TiVO3 in R3c, #161 / DFT (LDA) (remark: doubtful: it includes the strain energy of another functional's geometry) / formation energy per atom -2.97 eV per atom
NaLaOSe in R3m, #160 / HSE06@PBE / theoretical largest gap near EF 2.996 eV / theoretical highest occupied to lowest unoccupied eigenvalue gap 2.996 eV
B2 VFe(110) slab, 12.0 Å thick film / PET-OMat-S (machine-learned potential) / E_surf 2.39 J m⁻²
CdI2-type NiO2, two-dimensional (2D) nanosheet, layer number N = 1 / DFT (LDA) / EA 7.38 eV
Ni2In3 in P-3m1, #164, Pb_In center (11-fold site), 1 out of 18 / DFT-PBEsol / substitution energy E_sub 0.69 eV
V2NbTa2C5 in Immm, (010) surface, 4.4 Å film / rev-vdW-DF2 / theoretical Eg 0.00 eV
NdGaO3 in R-3c, #167 / MACE-MPA-0 (machine-learned potential) / volume 11.8 Å3/atom; vs lab value: NdGaO3 (Pnma): volume = 11.44 Å³/atom (diffraction)
KGdO2(11-20) slab in R-3m, #166, 7.0 Å thick film / DFT-PBEsol / EA 1.31 eV